Simulation summary

In₂Al₂PAs₃ (R3m, #160) / DFT-r2SCAN / computed widest gap near the Fermi level: 1.035 eV / computed gap between filled and empty levels: 1.035 eV
Cd5S2SeTe2 (Cm) / DFT-HSE06 / computed widest gap near the Fermi level: 0.864 eV / computed gap between filled and empty levels: 0.864 eV
indium gallium zinc oxide (InGaZnO₄) (R3m, #160), Al_Ga, 1/4 substitution / DFT-PBE / computed widest gap near the Fermi level: 1.251 eV / computed gap between filled and empty levels: 1.251 eV; vs expt.: undoped InGaZnO4 (R-3m): band gap 3.5 eV (single crystal)
ilmenite-type ZnTiO3 (R-3) / DFT-PBE / computed widest gap near the Fermi level: 3.058 eV / computed gap between filled and empty levels: 3.058 eV; vs expt.: band gap 3.06 eV
ordered Sc₀.₅Ga₀.₅N (R3̄m, #166), neutral Oᵢ, supercell of 28 atoms / DFT-HSE06 / computed widest gap near the Fermi level: 2.971 eV / computed gap between filled and empty levels: 2.971 eV
γ-trigermanium tetranitride (Fd3̄m, #227) / B3LYP / computed widest gap near the Fermi level: 3.572 eV / computed gap between filled and empty levels: 3.572 eV
Ga₃PAsSb (Imm2, #44), neutral P_Sb, supercell of 30 atoms / PBE0@PBE / computed widest gap near the Fermi level: 1.716 eV / computed gap between filled and empty levels: 1.716 eV
AgBiAsI (R3m, #160), neutral I_Bi, supercell of 28 atoms / DFT-HSE06 (remark: doubtful) / computed widest gap near the Fermi level: 0.545 eV
silicon(IV) oxide (SiO₂) (P1, #1), neutral V_O (site 2 of 8), supercell of 24 atoms / HSE06@PBE / computed widest gap near the Fermi level: 6.354 eV / computed gap between filled and empty levels: 6.354 eV; vs expt.: undoped SiO2 (amorphous): band gap 8.9 eV (approximate)
germanium monophosphide (GeP), sheet / DFT-HSE06 / computed widest gap near the Fermi level: 2.369 eV / computed gap between filled and empty levels: 2.369 eV
GeSi₂O₆ (C2, #5), Ga_Si, 1/8 substitution / DFT-r2SCAN / computed widest gap near the Fermi level: 4.776 eV / computed gap between filled and empty levels: 0.052 eV
SnSi₅C₆ (P3m1, #156), N_C (site 1 of 6), 1/18 substitution / DFT-r2SCAN / computed widest gap near the Fermi level: 0.656 eV / computed gap between filled and empty levels: 0.000 eV
ordered WS₁.₂₅Se₀.₇₅ (P3m1, #156), neutral V_Se (site 2 of 3), supercell of 36 atoms / DFT-PBE / computed widest gap near the Fermi level: 0.442 eV / computed gap between filled and empty levels: 0.056 eV
tungstia (WO₃) (P4̄2₁m, #113) / WC / computed widest gap near the Fermi level: 1.157 eV / computed gap between filled and empty levels: 1.157 eV; vs expt.: WO3 (P21/c): band gap 2.6 eV (bulk)
wurtzite MgO (P63mc), neutral Cu interstitial, 36-atom cell / DFT (LDA) / computed widest gap near the Fermi level: 1.633 eV / computed gap between filled and empty levels: 0.000 eV; vs expt.: undoped MgO (rock-salt, Fm-3m): band gap 7.8 eV (approximate)
Ga2AlAs3 (P21) / DFT-r2SCAN / computed widest gap near the Fermi level: 1.354 eV / computed gap between filled and empty levels: 1.354 eV
AgI (F-43m) / HSE06@PBE / computed widest gap near the Fermi level: 2.463 eV / computed gap between filled and empty levels: 2.463 eV; vs expt.: band gap 2.8 eV (zincblende)
Bi₃SbSeTe₅ (P1, #1) / PBEsol0 / computed widest gap near the Fermi level: 1.065 eV / computed gap between filled and empty levels: 1.065 eV
germanium(II) sulfide (GeS), Te_S in a sheet, 1/16 substitution / DFT-PBEsol / computed widest gap near the Fermi level: 1.126 eV / computed gap between filled and empty levels: 1.126 eV
ordered In₀.₅Al₀.₅Sb (P3m1, #156), neutral Al_In, supercell of 36 atoms / DFT (LDA) / computed widest gap near the Fermi level: 0.304 eV / computed gap between filled and empty levels: 0.304 eV
ordered Ge₁.₅Si₁.₅N₄ (R3, #146), neutral Siᵢ, supercell of 28 atoms / PBE0@PBE / computed widest gap near the Fermi level: 3.375 eV / computed gap between filled and empty levels: 3.375 eV
chalcopyrite copper aluminum selenide / DFT-PBEsol / computed widest gap near the Fermi level: 0.923 eV / computed gap between filled and empty levels: 0.923 eV; vs expt.: band gap 2.71 eV (chalcopyrite)
ZrSi₅N₈ (I4̄, #82) / HSE06@PBE / computed widest gap near the Fermi level: 4.693 eV / computed gap between filled and empty levels: 4.693 eV
SnPt2S6, Se substituting for S (next to 1 Pt and 2 Sn) in a sheet, 1 in 18 / DFT-r2SCAN / computed widest gap near the Fermi level: 1.637 eV / computed gap between filled and empty levels: 1.637 eV
CuPt-ordered InAlP2 (R3m) / HSE03 / computed widest gap near the Fermi level: 1.872 eV / computed gap between filled and empty levels: 1.872 eV; vs expt.: In0.5Al0.5P (zincblende random alloy, F-43m): smallest direct gap 2.6 eV (film, low-temperature optical absorption)
In2Ga2STe3 (P3m1) / DFT-HSE06 / computed widest gap near the Fermi level: 0.980 eV / computed gap between filled and empty levels: 0.980 eV
Ge3Si (P-1), neutral Ge interstitial, 32-atom cell / optB88-vdW / computed widest gap near the Fermi level: 0.268 eV / computed gap between filled and empty levels: 0.000 eV
WMo₃S₄Se₄ (Cm, #8) / AM05 / computed widest gap near the Fermi level: 0.785 eV / computed gap between filled and empty levels: 0.785 eV
gallium(III) antimonide (GaSb), As_Sb, 1/16 substitution / DFT-HSE06 / computed widest gap near the Fermi level: 0.810 eV / computed gap between filled and empty levels: 0.810 eV; vs expt.: undoped GaSb (sphalerite, F-43m): band gap 0.72 eV (at Γ)
ordered WSe₁.₅Te₀.₅ (P3m1, #156) / DFT-HSE06 / computed widest gap near the Fermi level: 1.194 eV / computed gap between filled and empty levels: 1.194 eV
hexagonal dilithium peroxide, S_O, 1/16 substitution / revTPSS / computed widest gap near the Fermi level: 1.752 eV / computed gap between filled and empty levels: 1.752 eV; vs expt.: undoped LiO (P63/mmc): optical gap 3.0 eV (powder, 295 K, UV/Vis diffuse reflectance)
MgZnO2 (Cm), N substituting for O (site 5 of 6), 5.56% N / DFT-PBE / computed widest gap near the Fermi level: 1.126 eV / computed gap between filled and empty levels: 0.437 eV; vs expt.: Mg0.5Zn0.5O (alloy): band gap 4.5 eV (film)